| compound | symmetry | system | functional | cell volume per atom [Å³/atom] | experimental value |
|---|---|---|---|---|---|
| orthorhombic O₃SrZr | Pnma | uniaxially strained by -1% along [010] | PET-OMat-S+D3(BJ) (machine-learned potential) | 13.8 | unstrained O3SrZr (Pnma): volume 13.79 Å³/atom (diffraction) |